Computed values

Pt8Cu3Ag (P-4m2); EAM (force field) (remark: doubtful: the cell and its end members may not have kept one structure); enthalpy of mixing ΔH_mix from the Fd-3m end members Pt2Ag and Pt2Cu 3.639 meV/atom
CoTeBr (Pmmn, no. 59), freestanding sheet, layer number N = 1; PBEsol+DMFT; largest long-lived d-shell local moment in the paramagnetic state 0.217 Bohr magnetons; largest instantaneous d-electron local moment 1.372 Bohr magnetons; mass enhancement factor 1.663
Sr2GeO4 (P21/m), (010) surface, 14.6 Å film; DFT (PBEsol); surface formation energy 0.55 J/m²
(010) HgZn2Te3 surface (Imm2, no. 44), film 13.2 angstroms in thickness; DFT (PBEsol); electron affinity 3.96 eV
MgHfFe4 (F-43m, no. 216), titanium-for-hafnium substitution, substituted fraction x = 1/4; r2SCAN meta-GGA (remark: doubtful); unit-cell edge length a 6.937 Å; average bond length at the dopant site (16 nearest neighbors) 2.895 Å; ΔV_atom/V_atom -1.821 %
CuAlSe2 (P4_2/m, no. 84), neutral aluminum vacancy, 32-atom supercell; r2SCAN meta-GGA (remark: doubtful: the cell, or its vacuum, may be too small for this result); calculated widest DOS gap near the Fermi level E_F 2.071 eV [expt.: undoped CuAlSe2 (chalcopyrite, I-42d): band gap = 2.7 eV (298 K)]
(001) Sr2VN3 surface (C2/c, no. 15), film 18.3 angstroms in thickness; DFT-LDA (remark: doubtful: it includes the strain energy of another functional's geometry); surface formation energy 1.11 J/m²
(100) Nb4CrN5 surface (I4/m, no. 87), film 10.3 angstroms in thickness; PBEsol+DMFT; largest long-lived d-shell local moment in the paramagnetic state 2.739 Bohr magnetons; largest instantaneous d-electron local moment 2.980 Bohr magnetons
In3Ga5Se6S2 (P3m1, no. 156), neutral gallium-on-indium antisite (site 3 of 3), 48-atom supercell; HSE06+D3(BJ); calculated widest DOS gap near the Fermi level E_F 1.348 eV; calculated occupied-unoccupied gap 1.348 eV
Hf3TaSe8 (P-3m1), neutral Ta-on-Hf antisite (site 1 of 2), 36-atom cell; r2SCAN+rVV10; density of electronic states g(E) within roughly 0.4 eV on either side of the Fermi level 0.314 states/eV per atom
NaHF2 (Pnnm, no. 58); HSE06 hybrid DFT; calculated minimum direct energy gap 9.338 eV
La2PdNiCu (P2_1/m, no. 11); PET-OMat-S (machine-learned potential); lowest q = 0 optical phonon frequency ν_opt (minus sign if imaginary) 40.16 cm-1
TaMo3C4 (Pm-3m, no. 221); DFT-LDA (remark: doubtful: the cell and its end members may not have kept one structure); enthalpy of mixing ΔH_mix from the Fm-3m end members TaC and MoC 4.911 meV/atom
Ta2MoWIr6Co6 (Imm2, no. 44); r2SCAN meta-GGA (remark: doubtful: the cells may be in different spin or electronic states, so their differences needn't come from the stated change); E_f -0.24 eV per atom
Sc2S (P6_3mc, no. 186), selenium-for-sulfur substitution, substituted fraction x = 1/8; HSE06 hybrid DFT; density of electronic states g(E) within roughly 0.4 eV on either side of the Fermi level 0.712 states/eV per atom
(100) La5P4S surface (I4/mmm, no. 139), film 8.4 angstroms in thickness; r2SCAN-L; calculated band gap E_g 0.00 eV
ZnIn2S4, freestanding sheet; N12 (remark: doubtful); electron affinity 4.05 eV
Au2Sn3 (R-3c, no. 167), silver-for-gold substitution, substituted fraction x = 1/12; DFT (PBEsol); density of electronic states g(E) within roughly 0.4 eV on either side of the Fermi level 0.442 states/eV per atom
PtCu4Ga (P-3m1), (11-20) surface, 6.2 Å film; r2SCAN meta-GGA; work function φ 4.86 eV
(110) Cs2RbFeF6 surface (Fm-3m, no. 225), film 9.7 angstroms in thickness; DFT-LDA; electron affinity 4.12 eV
CdZn2Se3 (I-4m2, no. 119); HSE06 hybrid DFT; calculated widest DOS gap near the Fermi level E_F 1.918 eV; calculated occupied-unoccupied gap 1.918 eV
Al5P4Sb (I-4, no. 82), tin-for-phosphorus substitution, substituted fraction x = 1/16; r2SCAN meta-GGA; unit-cell edge length a 8.901 Å; unit-cell parameter c 5.674 Å; average bond length at the dopant site (4 nearest neighbors) 2.624 Å; ΔV_atom/V_atom 1.891 %
(110) CaMgLaAg surface (P4mm, no. 99), film 8.0 angstroms in thickness; DFT (PBEsol); density of electronic states g(E) within roughly 0.2 eV on either side of the Fermi level 0.962 states/eV per atom
MgVGe (P4/nmm), (100) surface, 5.7 Å film; AM05; magnetization M 0.18 Bohr magnetons per atom
hexagonal YGaO3 (P6_3cm, no. 185), sulfur-for-oxygen substitution (site 3 of 4), substituted fraction x = 1/18; GW (G₀W₀@r2SCAN); calculated widest DOS gap near the Fermi level E_F 4.687 eV; calculated occupied-unoccupied gap 4.687 eV
Ba2BiTaO6 (C2/m, no. 12), magnesium-for-bismuth substitution, substituted fraction x = 1/4; DFT (PBEsol); substitution energy -2.55 eV
(010) Ga5P3As2 surface (Cm, no. 8), film 3.9 angstroms in thickness; HSE06 hybrid DFT; surface formation energy 0.59 J/m²
Ag3AsO4 (P-1, no. 2), neutral silver interstitial, supercell size: 32 atoms, reference: pure elements; DFT (PBEsol); E_f 1.21 eV
ZrPd2 (I4/mmm), neutral C interstitial, 27-atom cell; vdW-DF-C09; density of electronic states g(E) within roughly 0.4 eV on either side of the Fermi level 0.504 states/eV per atom
LiCaSb (Pnma, no. 62); r2SCAN meta-GGA; unit-cell edge length a 7.662 Å; lattice parameter b 4.638 Å; unit-cell parameter c 8.321 Å [expt.: a = 7.643, b = 4.632, c = 8.292 Å (on the paper's own axes)]
Ti3IrCo2 (P-3m1), Rh substituting for Co (site 2 of 3), 1 in 12; r2SCAN meta-GGA; density of electronic states g(E) within roughly 0.4 eV on either side of the Fermi level 0.599 states/eV per atom; spin polarization near E_F 52.63 %; total magnetic moment per cell 15.61 Bohr magnetons; largest atomic spin magnetic moment 1.637 Bohr magnetons
MgCdS2 (Pmc21), (010) surface, 14.1 Å film; r2SCAN+rVV10; electron affinity 3.95 eV